Simulation summary

Task: estimate the HSE06+D3 result for CsCl-type TlBr.
Answer: bulk modulus B$_{0}$ 25 GPa
When it is measured, the bulk modulus is 22.47 GPa (CsCl type, single crystal, 293 K, adiabatic, ultrasonic pulse).

Task: estimate the MS2 result for orthorhombic CdTbCsSe$_{3}$ (Cmcm).
Answer: cell length a 4.260 Å, b-axis lattice constant 16.135 Å and length of lattice vector c 11.073 Å
In experiments on CdTbCsSe3 (Cmcm), a = 4.261, b = 15.832, c = 11.11 Å (153 K, diffraction, on the paper's own axes).

Q: What does SCAN give for 1T-HfTe2 (P-3m1)?
A: The E$_{f}$ is -0.9 eV atom⁻¹.

Task: estimate the optB88-vdW result for Cs2HgCl4 (Pnma).
Answer: second-order elastic constant C$_{33}$ 16.3 GPa, second-order elastic constant C$_{44}$ 1.1 GPa and second-order elastic constant C$_{66}$ 1.6 GPa